DFT results

r²SCAN run on HfW3Mo4N8 (hafnium tungsten molybdenum nitride) (space group No. 6), O atom occupying a N lattice site (site 2 of 8), sublattice concentration 1/16 finished: lattice parameter along the a axis = 5.023 Å, lattice parameter b = 2.880 Å, unit-cell parameter c = 11.41 Å, ⟨d⟩ from the doped site to its 6 NNs = 2.280 Å, ΔV_atom/V_atom = 0.253 %
r²SCAN run on La2ZnPtO6 (space group P21/c), S substituting for O (site 3 of 3), 1 in 24 finished: substitutional energy = 3.02 eV
r²SCAN run on Ta3MoN4 (tantalum molybdenum nitride) (space group No. 10) finished: V/N = 10.5 Å³/atom
vdW-DF-C09 run on intermetallic Zr2AgIn(110) surface (space group No. 123), slab thickness = 6.6 Å (remark: doubtful: it includes the strain energy of another functional's geometry) finished: surface energy γ = 1.76 J m-2
r²SCAN run on GeS2(010) surface (space group No. 43), slab thickness = 9.4 Å finished: computed direct band gap = 1.972 eV
PBEsol run on SnGe11Si2 (space group Cm), neutral Si interstitial, 42-atom cell finished: computed gap between the highest occupied and lowest unoccupied levels = 0.000 eV
PBEsol run on K2Pd3Te4 (space group Fmmm), (001) surface, 6.7 Å film finished: ionization energy = 3.49 eV
DD-RSH-CAM run on Ba2In2O5 (barium indium oxide) (space group No. 25), neutral H in an interstitial position, periodic cell with 36 atoms (remark: doubtful) finished: computed widest band gap in the vicinity of the Fermi level = 1.423 eV [measured: Ba2In2O5 (Ima2): optical gap = 2.94 eV (at an unstated temperature, by diffuse reflectance spectroscopy, on a polycrystal)]